Crystal, Space group, Case, experimental value, Functional, Result
BeAg2GeO4, "I-4, no. 82", -, -, "AMSET without the carriers' screening of phonons (r²SCAN's bands fitted to HSE06's, with spin-orbit coupling)", p-type carrier mobility at room temperature computed with AMSET 2 cm²/Vs; maximum p-type power factor at room temperature from AMSET 4.0 μW/(cm K²); thermoelectric power from AMSET for 10¹⁹ holes/cm³ at room temperature 536 μV/K; peak p-type ZT at room temperature with an assumed lattice thermal conductivity 0.12; AMSET hole mobility along the second-best axis at room temperature 3 cm²/Vs; Fröhlich scattering rate for holes in the pristine material at room temperature 223.9 per ps
Ag2GaAlO4, P-3m1, "temperature: 300, bands: hse06, carriers: holes, doping: 19", -, "AMSET (r²SCAN's bands fitted to HSE06's, with spin-orbit coupling)", p-type carrier mobility at room temperature computed with AMSET 11 cm²/Vs; AMSET hole mobility along the second-best axis at room temperature 13 cm²/Vs; ratio of POP to total scattering rate for holes in the pristine crystal at room temperature 53 %; Fröhlich scattering rate for holes in the pristine material at room temperature 42.6 per ps; hole drift mobility μ computed using AMSET at a carrier density of 10¹⁹ cm⁻³ and 300 K 8 cm²/Vs; AMSET electrical conductivity at room temperature for a hole concentration of 10¹⁹ cm⁻³ 12 S/cm
CuAu-I ordered In0.5Ga0.5As, "P-4m2, no. 115", -, -, "AMSET without the carriers' screening of phonons (r²SCAN's bands fitted to HSE06's, with spin-orbit coupling)", p-type carrier mobility at room temperature computed with AMSET 354 cm²/Vs; maximum p-type power factor at room temperature from AMSET 16.8 μW/(cm K²); thermoelectric power from AMSET for 10¹⁹ holes/cm³ at room temperature 217 μV/K; peak p-type ZT at room temperature with an assumed lattice thermal conductivity 0.30; AMSET hole mobility along the second-best axis at room temperature 415 cm²/Vs; Fröhlich scattering rate for holes in the pristine material at room temperature 13.1 per ps
hexagonal GaTe, "P6_3/mmc, no. 194", -, "GaTe (C2/m): hole mobility = 27.78 cm²/(V s) (single crystal, 9.4e+15 carriers per cm³, 295 K, Hall mobility, van der Pauw Hall effect)", "AMSET without the carriers' screening of phonons (r²SCAN's bands fitted to HSE06's, with spin-orbit coupling)", "p-type carrier mobility at room temperature computed with AMSET 339 cm²/Vs; thermoelectric power from AMSET for 10¹⁹ holes/cm³ at room temperature 159 μV/K; AMSET hole mobility along the second-best axis at room temperature 156 cm²/Vs; Fröhlich scattering rate for holes in the pristine material at room temperature 19.8 per ps; ratio of POP to total scattering rate for holes in the pristine crystal at room temperature 86 %; ratio of the maximum p-type power factor along the best axis to the worst-axis power factor at the same carrier concentration (AMSET, 300 K) 3.8"
zinc-blende CdS, F-43m, "temperature: 300, bands: hse06, carriers: holes, doping: 19", "CdS (P63mc): hole mobility = 0.005 m²/(V s) (300 K, pure)", "AMSET without the carriers' screening of phonons (r²SCAN's bands fitted to HSE06's, with spin-orbit coupling)", p-type carrier mobility at room temperature computed with AMSET 19 cm²/Vs; AMSET hole mobility along the second-best axis at room temperature 19 cm²/Vs; ratio of POP to total scattering rate for holes in the pristine crystal at room temperature 85 %; Fröhlich scattering rate for holes in the pristine material at room temperature 89.0 per ps; hole drift mobility μ computed using AMSET at a carrier density of 10¹⁹ cm⁻³ and 300 K 13 cm²/Vs; AMSET electrical conductivity at room temperature for a hole concentration of 10¹⁹ cm⁻³ 21 S/cm
chalcopyrite CdGeP2, I-42d, -, "hole mobility = 25 cm²/(V s) (chalcopyrite, 300 K)", "AMSET without the carriers' screening of phonons (r²SCAN's bands fitted to HSE06's, with spin-orbit coupling)", p-type carrier mobility at room temperature computed with AMSET 438 cm²/Vs; maximum p-type power factor at room temperature from AMSET 13.3 μW/(cm K²); thermoelectric power from AMSET for 10¹⁹ holes/cm³ at room temperature 191 μV/K; peak p-type ZT at room temperature with an assumed lattice thermal conductivity 0.22; AMSET hole mobility along the second-best axis at room temperature 290 cm²/Vs; Fröhlich scattering rate for holes in the pristine material at room temperature 11.0 per ps
BaSe2S, P-421m, -, -, "AMSET (r²SCAN's bands fitted to HSE06's, with spin-orbit coupling)", p-type carrier mobility at room temperature computed with AMSET 3 cm²/Vs; maximum p-type power factor at room temperature from AMSET 18.9 μW/(cm K²); thermoelectric power from AMSET for 10¹⁹ holes/cm³ at room temperature 371 μV/K; peak p-type ZT at room temperature with an assumed lattice thermal conductivity 0.27; AMSET hole mobility along the second-best axis at room temperature 3 cm²/Vs; Fröhlich scattering rate for holes in the pristine material at room temperature 279.9 per ps
In2MgGeN4, "I-42m, no. 121", -, -, "AMSET without the carriers' screening of phonons (r²SCAN's bands fitted to HSE06's, with spin-orbit coupling)", p-type carrier mobility at room temperature computed with AMSET 59 cm²/Vs; maximum p-type power factor at room temperature from AMSET 8.6 μW/(cm K²); thermoelectric power from AMSET for 10¹⁹ holes/cm³ at room temperature 351 μV/K; peak p-type ZT at room temperature with an assumed lattice thermal conductivity 0.24; AMSET hole mobility along the second-best axis at room temperature 56 cm²/Vs; Fröhlich scattering rate for holes in the pristine material at room temperature 17.5 per ps
clinopyroxene MgGeO3, "C2/c, no. 15", -, -, "AMSET without the carriers' screening of phonons (r²SCAN's bands fitted to HSE06's, with spin-orbit coupling)", p-type carrier mobility at room temperature computed with AMSET 9 cm²/Vs; maximum p-type power factor at room temperature from AMSET 2.3 μW/(cm K²); thermoelectric power from AMSET for 10¹⁹ holes/cm³ at room temperature 385 μV/K; peak p-type ZT at room temperature with an assumed lattice thermal conductivity 0.07; AMSET hole mobility along the second-best axis at room temperature 4 cm²/Vs; Fröhlich scattering rate for holes in the pristine material at room temperature 87.6 per ps
SnSi2Te6, "C2/c, no. 15", "temperature: 300, bands: hse06, carriers: holes, doping: 19", -, "AMSET without the carriers' screening of phonons (r²SCAN's bands fitted to HSE06's, with spin-orbit coupling)", p-type carrier mobility at room temperature computed with AMSET 104 cm²/Vs; AMSET hole mobility along the second-best axis at room temperature 79 cm²/Vs; ratio of POP to total scattering rate for holes in the pristine crystal at room temperature 97 %; Fröhlich scattering rate for holes in the pristine material at room temperature 39.6 per ps; hole drift mobility μ computed using AMSET at a carrier density of 10¹⁹ cm⁻³ and 300 K 66 cm²/Vs; AMSET electrical conductivity at room temperature for a hole concentration of 10¹⁹ cm⁻³ 106 S/cm
Zn2HgTe3, "Cc, no. 9", -, -, "AMSET without the carriers' screening of phonons (r²SCAN's bands fitted to HSE06's, with spin-orbit coupling)", p-type carrier mobility at room temperature computed with AMSET 66 cm²/Vs; maximum p-type power factor at room temperature from AMSET 8.0 μW/(cm K²); thermoelectric power from AMSET for 10¹⁹ holes/cm³ at room temperature 261 μV/K; peak p-type ZT at room temperature with an assumed lattice thermal conductivity 0.20; AMSET hole mobility along the second-best axis at room temperature 63 cm²/Vs; Fröhlich scattering rate for holes in the pristine material at room temperature 56.0 per ps
Ba2CuScO4, P4/mmm, -, -, "AMSET without the carriers' screening of phonons (r²SCAN's bands fitted to HSE06's, with spin-orbit coupling)", p-type carrier mobility at room temperature computed with AMSET 6 cm²/Vs; maximum p-type power factor at room temperature from AMSET 3.6 μW/(cm K²); thermoelectric power from AMSET for 10¹⁹ holes/cm³ at room temperature 325 μV/K; peak p-type ZT at room temperature with an assumed lattice thermal conductivity 0.10; AMSET hole mobility along the second-best axis at room temperature 5 cm²/Vs; Fröhlich scattering rate for holes in the pristine material at room temperature 167.1 per ps